First-principles data

HfTiS2Se2 [P-3m1], +1% biaxial strain in the (0001) plane | rev-vdW-DF2 | density of states within about 0.2 eV of the Fermi energy 0.274 states/eV per atom | strain energy 1.534 meV per atom | half-trace of the in-plane stress tensor (compression negative) 1.308 GPa
Ni7PdPtMn3 [Pmmm], under 1.5 GPa | SOGGA | magnetic moment 1.16 μB/atom
Sn2In2Ag3 [I4mm], under biaxial strain of +2% in the (001) plane | DFT-PBEsol | lattice strain Δd/d_0 of the (001) planes -3.309 %
SrHg2Sn2 [P21/m] | OFR2 | E_form -0.35 eV atom⁻¹
MgCdCl2 [C2/m] | DFT-HSE06 | computed smallest valence-to-conduction band gap at the same k-point 1.329 eV | m_h* (harmonic average over directions) 0.292 mₑ
CoRu2Mo [Cmcm] | DFT (LDA) | density of states within about 0.2 eV of the Fermi energy 0.710 states/eV per atom
In4Pt3IrSr2 [P-4m2], under 1.5 GPa | DFT-r2SCAN | crystallographic density D_x 10.37 g/cm³ | mean nearest-neighbour distance 2.815 angstrom | volume change -1.599 %
Ga4Te2SeS [R3m] | r2SCAN+D3(BJ) | bulk modulus B 29 GPa
ScNaSe2 [P3m1] | PET-OMat-S (machine-learned potential) | E_form -1.51 eV atom⁻¹
Zn3MgS2Te2 [R3m] | PET-MAD-S 1.6 (machine-learned potential) | lowest Γ-point phonon frequency excluding acoustic modes (imaginary reported as negative) 31.14 cm^-1
Co2In3 [P-3m1] | DFT-PBEsol | volume per atom 17.1 Å^3/atom
Pt8Ti [I4/mmm], uniaxial strain ∥ [110]: -3% | PET-MAD-S 1.6 (machine-learned potential) | strain energy 8.694 meV per atom | uniaxial normal stress (compression negative) -5.913 GPa
Al5PtCo2Ir2 [C2/m] | PET-OMat-S (machine-learned potential) | bulk modulus B 192 GPa
Bi2Ag2CuFr3 [C2/m] | PET-MAD-S 1.6 (machine-learned potential) | E_form -0.22 eV atom⁻¹
CdZnNaKSbAs [P3m1] | mTASK | computed E_gap 1.10 eV
In4GaB2P7 [Imm2] | DFT (LDA) | computed E_gap 0.18 eV
Sn2HgLu [P4/nmm] | DFT-r2SCAN | E_form -0.33 eV atom⁻¹
Cu3Zn4 [I4/mmm] | DFT-HSE06 (remark: doubtful: it relaxed to a cell whose proportions differ from the given one's by over 8%) | E_form -0.08 eV atom⁻¹
Ru4IrPdGe2 [P-4m2] | DFT-HSE06 | density of states within about 0.2 eV of the Fermi energy 0.393 states/eV per atom
Lu4PAsSb2 [P2/m] | PET-OMAD-S (machine-learned potential) | bulk modulus B 60 GPa
ScAgHfSe4 [Imma] | PET-OMat-S (machine-learned potential) | lowest Γ-point phonon frequency excluding acoustic modes (imaginary reported as negative) 45.13 cm^-1
NiCoCaGe2 [I-4m2], under biaxial strain of -3% in the (001) plane | DFT-PBEsol | a 3.845 angstrom | length of lattice vector c 10.46 angstrom | crystallographic density D_x 6.511 g/cm³ | mean nearest-neighbour distance 2.457 angstrom | distance from calcium to the closest atom in its first coordination shell 3.024 angstrom | longest Ca–X distance (X = first-shell neighbor) 3.244 angstrom
Fe [Fm-3m], +1.5% axial strain along [111] at fixed cross-section | GW (G0W0 from PBE) | computed E_gap 0.00 eV; vs expt.: unstrained Fe (Im-3m): band gap 0 eV (a metal, no gap)
L12 GaFe3 [Pm-3m], uniaxial strain ∥ [111]: -1.5% | DFT-r2SCAN | density of states within about 0.2 eV of the Fermi energy 0.387 states/eV per atom | ⟨v_F⟩ 3.590 10⁵ m/s | spin polarization around the Fermi energy -43.22 % | maximum local spin moment 2.567 μ_B | strain energy 2.664 meV per atom | uniaxial normal stress (compression negative) -4.929 GPa; vs expt.: unstrained GaFe3 (Fm-3m): ordered moment 1.7 μB (for Fe)
AgBC4PN3 [R3m] | DFT-HSE06 | a 8.164 angstrom | length of lattice vector c 10.85 angstrom | crystallographic density D_x 1.907 g/cm³ | mean nearest-neighbour distance 1.380 angstrom | distance from nitrogen to the closest atom in its first coordination shell 1.151 angstrom | longest N–X distance (X = first-shell neighbor) 1.151 angstrom
PtNO2F6 [Cmmm], at 2 GPa | DFT (LDA) | density of states within about 0.2 eV of the Fermi energy 0.868 states/eV per atom | maximum local spin moment 0.000 μ_B
TiAl2SrO6 [R32], constrained to the SrAl2ZrO6 lattice | optB88-vdW | m_h* (harmonic average over directions) 1.375 mₑ
SrTi3O7 [P21/m], +2% uniaxial strain along [100], other dimensions held | DFT-r2SCAN | computed E_gap 2.88 eV
HfMn2TeO8 [Cmmm], spin-polarized, FM | DFT-PBEsol | E_form -1.88 eV atom⁻¹
Al4Fe5Cr [P4/mmm] | MACE-MPA-0 (machine-learned potential) | elastic constant C44 133.5 GPa | ν_VRH 0.226 | longitudinal wave speed c_L in a polycrystal 6.519 km/s | polycrystalline shear wave velocity 3.878 km/s | Θ_D (elastic) 564.5 K
CdPb4S4Se [R3m] | PET-OMAD-S (machine-learned potential) | volume per atom 25.0 Å^3/atom
Cr2Cu2Ca2TeS5 [Pm] | DFT-PBEsol | magnetic moment 0.50 μB/atom